Calculated properties

At the r2SCAN+D4 level, Bi2AlTe2BrCl4 (C2/c) shows an average volume per atom of 30.3 Å^3/atom. In experiments on it, the volume is 29.36 Å³/atom (100 K, diffraction).
According to PBE, CsPtTl (P6_3/mmc) has an average volume per atom of 37.1 Å^3/atom.